According to DFT (PBEsol), In2Ga5Sb7 in R3m has a shear modulus (Hill average) of 25.88 GPa, a Young's modulus (Hill average) of 65.81 GPa, an elastic constant C11 of 84.98 GPa, an elastic constant C12 of 30.82 GPa, an elastic constant C13 of 26.69 GPa and an elastic constant C33 of 94.21 GPa.

According to r²SCAN+D3(BJ), Mo$_2$S$_2$SeTe in #8 (-1% (100) biaxial strain) has a volume of 19.9 Å³ per atom.

At the HSEsol level, MnCo2Sn in P4/mmm shows a density of states within about 0.4 eV of the Fermi level of 0.403 states/eV per atom, a spin polarisation near the Fermi level of -30.07 % and a largest spin moment on one atom of 3.927 μB. Measurements on MnCo2Sn (L2_1, Fm-3m) find an ordered moment of 3.6 μB (for Mn).

According to DFT-LDA, SbSeO in #139 has an elastic constant C11 of 140.9 GPa, an elastic constant C12 of 86.17 GPa, an elastic constant C13 of 52.59 GPa, an elastic constant C33 of 116.6 GPa and an elastic constant C44 of -8.21 GPa.

At the DFT (PBEsol) level, the magnesium lanthanum germanide MgLaGe$_2$ in #123 shows a lowest optical phonon at the zone centre (negative if imaginary) of 62.42 cm⁻¹.

According to r2SCAN meta-GGA, ZrSi$_2$Ge$_3$ in #156 has a density of 4.260 g/cm³, a mean distance to the nearest neighbour of 2.445 Å, a lattice constant a of 3.976 Å, a lattice constant c of 20.80 Å and a mean distance from the Zr site to its 4 nearest neighbours of 2.643 Å.

According to r2SCAN meta-GGA, Cd$_2$Mg$_2$SSe$_3$ in #156 (+2% biaxial strain in (11$\bar{2}$0), no Poisson relaxation) (remark: without LO-TO splitting) has a highest zone-center phonon of 338 cm⁻¹.

At the rev-vdW-DF2 level, SrMg3Cu2 in P6/mmm shows a calculated band gap of 0.00 eV.

According to TASK, BaSrGe in F-43m has an electron effective mass of 0.92 electron masses.

According to r2SCAN meta-GGA, MgSiN$_2$ in #160 has a volume of 10.8 Å³ per atom.

At the DFT (PBEsol) level, intermetallic Sc$_2$Pb in #194 shows a volume of 22.7 Å³ per atom.

According to r2SCAN meta-GGA, TiScNO$_2$ in #24 has an electron effective mass of 0.73 electron masses.

At the PBEsol+D3 level, KRbTl2O2 in Cm (-2.4% biaxial strain in the (010) plane, other dimensions held) shows an energy relative to the unstrained cell of 5.203 meV/atom and a mean in-plane stress, positive in tension of -1.567 GPa.

At the r2SCAN meta-GGA level, CsK2RbAu2P2 in Pm (-2% biaxial strain in the (001) plane) shows a volume of 30.5 Å³ per atom.

At the PET-OMAD-S (machine-learned potential) level, intermetallic NbIr$_3$ in #221 (+3% axial strain in the [111] direction) shows a volume of 14.9 Å³ per atom. As measured, unstrained NbIr3 (Pm-3m) has a volume of 14.72 Å³/atom (diffraction).

At the DFT (PBEsol) level, γ-Ge$_3$N$_4$ (-1.5% axial strain in the [111] direction) shows a calculated band gap of 1.95 eV.

At the r2SCAN meta-GGA level, the strontium platinum arsenide SrPtAs$_2$ in #10 shows an elastic Debye temperature of 233.4 K.

According to r²SCAN+D3(BJ), CdRb$_2$F$_2$Br$_2$ in #139 has a formation energy of -2.32 eV per atom.

At the BEEF-vdW level, intermetallic Ag$_2$ZnIn in #65 (remark: without LO-TO splitting) shows a highest zone-center phonon of 151 cm⁻¹.

At the r2SCAN meta-GGA level, the scandium indium aluminum nitride ScIn$_2$AlN$_4$ in #166 shows an electron effective mass of 0.56 electron masses.

At the rVV10 level, BaOCl in C2/m (remark: without LO-TO splitting) shows a highest zone-center phonon of 749 cm⁻¹.

At the r2SCAN meta-GGA level, In$_6$N$_4$PAs in #156 (remark: doubtful: the result may have an error that comes from the set-up or the analysis) shows a mean distance from the In site to its first shell of neighbours of 2.275 Å.

At the DFT (PBEsol) level, the barium aluminum silicide Ba$_2$Al$_3$Si in #187 shows a phonon-limited resistivity at 300 K of 99.4 μΩ cm.

According to r²SCAN+rVV10, YScInN3 in Imm2 has a volume of 12.9 Å³ per atom.